Calculated properties

FePd3Cu3Al in P-4m2, +2.4% biaxial strain in the (001) plane, other dimensions held by DFT (PBEsol) → magnetic moment 0.46 μB per atom
Ir3Pb2Se2 in R-3m by r2SCAN meta-GGA → density of electronic states g(E) within roughly 0.2 eV on either side of the Fermi level 0.268 states/eV per atom, Voigt–Reuss–Hill shear modulus 44.80 GPa, VRH Young's modulus 115.9 GPa, stiffness matrix element C11 184.4 GPa, stiffness matrix element C12 81.71 GPa, stiffness matrix element C13 61.31 GPa
Sb2S3 in Pnma, under uniaxial strain of +1.5% in the [010] direction, other dimensions fixed by optB86b-vdW → calculated band-gap energy 1.18 eV; vs measured: unstrained Sb2S3 (orthorhombic stibnite, Pnma): band gap 1.7 eV (single crystal, optical absorption)
Ag2CuSn in Pmm2, +4.5% shear deformation between [001] and [100] by DFT (PBEsol) → mean nearest-neighbor separation 2.782 Å, minimum first-shell distance around Cu 2.748 Å, largest Cu–ligand distance in the first coordination shell 2.949 Å
WCo3PtNi3 in P-4m2, under uniaxial strain of +2% in the [110] direction, other dimensions fixed by r2SCAN meta-GGA → mean nearest-neighbor separation 2.547 Å, minimum first-shell distance around W 2.535 Å, largest W–ligand distance in the first coordination shell 2.633 Å
HfZr2N3 in P-3m1 by WC (remark: doubtful: it includes the strain energy of another functional's geometry) → formation energy -1.91 eV/atom
β-cristobalite SiO2 in I-42d, under biaxial strain of +1% in the (001) plane by DFT (PBE) → average volume per atom 15.9 Å3/atom; vs measured: unstrained SiO2 (P3221): volume 13.03 Å³/atom (diffraction)
K3Cl2I in P-6m2, 8 GPa by DFT (PBEsol) → electron effective mass m* 0.45 m₀
TiCd in R-3m by DFT (PBEsol) → density of electronic states g(E) within roughly 0.2 eV on either side of the Fermi level 0.826 states/eV per atom, mean Fermi speed 3.027 10⁵ m/s, E − E(P4/nmm) 163.3 meV atom⁻¹
L12 TaRh3 by rev-vdW-DF2 → calculated band-gap energy 0.00 eV
YLaAl2O6 in P-3m1 by SevenNet-l3i5 (machine-learned potential) → Voigt–Reuss–Hill shear modulus 53.74 GPa, VRH Young's modulus 144.5 GPa, stiffness matrix element C11 180.8 GPa, stiffness matrix element C12 124.6 GPa, stiffness matrix element C13 140.4 GPa, stiffness matrix element C33 258.4 GPa
LaBiAl2O6 in R32 by DFT (PBE) → calculated minimum direct band gap 2.953 eV
GeSb2Se4 in I-4m2 by PET-MAD-S 1.6 (machine-learned potential) → average volume per atom 26.3 Å3/atom
V4Co3Ni5Sn4 in P-43m by DFT (PBEsol) (remark: doubtful: the average over energy may be far from the value at the Fermi level itself, and can even change the other way) → density of electronic states g(E) within roughly 0.4 eV on either side of the Fermi level 1.290 states/eV per atom
VSnS2Se2 in P3m1, +0.8% biaxial strain in the (0001) plane by DFT-LDA → magnetic moment 0.17 μB per atom
CaMn2SbBi in P3m1 by PET-OMat-S (machine-learned potential) → average volume per atom 27.3 Å3/atom
Au in Im-3m by CHGNet 0.3.0 (machine-learned potential) → stiffness matrix element C11 122.5 GPa, stiffness matrix element C12 130.1 GPa, stiffness matrix element C44 0.53 GPa
Pb3ZrNb2O9 in P4/mmm, under biaxial strain of -1% in the (001) plane by LAK → density of electronic states g(E) within roughly 0.4 eV on either side of the Fermi level 0.285 states/eV per atom
WMo3S6Se2 in Pm by r2SCAN+D3(BJ) (remark: doubtful) → electron effective mass m* 0.70 m₀
Pt2Al3 in P-3m1, under biaxial strain of -2.4% in the (0001) plane by MACE-MPA-0 (machine-learned potential) → ΔE vs. the undeformed cell 14.73 meV atom⁻¹, ⟨σ_∥⟩ (tension positive) -6.116 GPa
marcasite CrSb2, at the lattice parameters of NiSb2 by TPSS → magnetic moment 0.90 μB per atom; vs measured: unstrained CrSb2 (I4/mcm): saturation moment per atom 0.4 μB (saturation moment)
Cu4InGa3O8 in C2/m by DFT-LDA → lowest zone-centre optic mode frequency (negative when imaginary) 48.42 cm-1
ordered Ge0.8Si0.2 in C2/m, +1.6% biaxial strain in (100), no Poisson relaxation by Tersoff (force field) → ΔE vs. the undeformed cell 6.859 meV atom⁻¹, ⟨σ_∥⟩ (tension positive) 2.991 GPa
GeBiSbTe4, sheet by DFT (PBE) (remark: doubtful) → CBM depth below vacuum 4.13 eV